First-principles data

compound; space group; case; functional; remark; V/N [Å³/atom]; observed
ordered Sc₀.₅In₀.₅N; R3̄m; under biaxial strain of +2.4% in the (0001) plane; PET-OMAD-S (machine-learned potential); -; 12.3; -
MoRu2Al; Fm-3m; at 9 GPa; PBEsol; -; 13.4; -
NbMoCr₂N₂; P4mm; -; PET-OMat-S (machine-learned potential); -; 11.0; -
Ge₂C₃; R3m; under biaxial strain of -3% in the (0001) plane; GFN1-xTB (tight binding); -; 10.9; -
CoPt3Cu2; P3m1; -1.5% biaxial strain in the (11-20) plane; EAM (force field); -; 12.9; -
LuSc₄N₅; I4/m; -; PET-OMat-S (machine-learned potential); -; 11.9; -
GaBP₂; P4̄m2; -; r²SCAN; -; 15.6; -
ZrBr₃; P6₃/mcm; -; r2SCAN+D3(BJ); -; 30.8; -
WGe; P6̄m2; -; PET-OMat-S (machine-learned potential); -; 15.9; -
Al₂S₃; R3̄c; -; PBEsol; -; 17.1; -
ordered Zr₀.₂₅Ti₀.₇₅O₂; P2; +1.6% axial strain in the [001] direction; MACE-MPA-0 (machine-learned potential); -; 11.2; -
ordered Ge₀.₇₅Sn₀.₂₅Se₀.₈₇₅Te₀.₁₂₅; Pm; under biaxial strain of -1.5% in the (001) plane; PBEsol; doubtful: it relaxed to a cell whose proportions differ from the given one's by over 8%; 23.1; -
cubic BaTiO₃; -; at a pressure of 4.5 GPa; PET-OMat-S (machine-learned potential); -; 12.8; BaTiO3 (Pm-3m) at ambient pressure: volume 13.61 Å³/atom (diffraction)
TaSi₃C₂Ge₂; P3m1; at a pressure of 4 GPa; PBE; -; 14.1; -
ZrCrN₂; P4/mmm; under biaxial strain of +2.25% in the (001) plane; PBE; -; 11.3; -
GeGaSbTe₄; R3m; -; rev-vdW-DF2; -; 29.5; -
LiPSe₂; Cc; -; PBEsol; -; 20.1; -
Pb₃HfTi₂O₉; Cmmm; at a pressure of 6 GPa; SevenNet-0 (machine-learned potential); -; 12.7; -
hexagonal La₂O₃; P3̄m1; +2% axial strain in the [112̄0] direction; PBEsol; -; 16.0; unstrained La2O3 (Ia-3): volume 18.62 Å³/atom (diffraction)
MnTe₂O₆; P2₁/c; -; PBE+U; -; 15.4; -
B2 MgPd; -; -; r²SCAN; -; 15.7; volume 15.19 Å³/atom (diffraction)
FeCo2NiB4; Pm; -; PBE; -; 7.8; -
rock-salt ZnTe; Fm-3m; -; SCAN; -; 22.9; ZnTe (F-43m): volume 28.22 Å³/atom (diffraction)
NiSi₂; P3̄m1; -; PBE; -; 12.8; NiSi2 (Fm-3m): volume 13.17 Å³/atom (diffraction)
GeSi₂O₆; C2; -; PBEsol; -; 13.1; -
Sr₂ZrVO₆; P4/mmm; -; PET-OMat-S (machine-learned potential); -; 13.2; -
ordered GaAs₀.₂Sb₀.₈; Imm2; -; SevenNet-0+D3(BJ) (machine-learned potential); -; 27.4; -
Al3Ta3N8; P-6; at 15 GPa; LDA; -; 12.4; -
KFe₂S₆; Fd3̄m; at a pressure of 8 GPa; MACE-MPA-0 (machine-learned potential); not the ground state; 18.1; -
ZrMoCN; P-3m1; -3% biaxial strain in the (0001) plane; PET-MAD-S 1.6 (machine-learned potential); -; 11.3; -
InGaNAs; P3m1; -; LDA; -; 18.0; -
Pb₃C₂Ge; P3m1; -; PET-OMAD-S (machine-learned potential); -; 22.2; -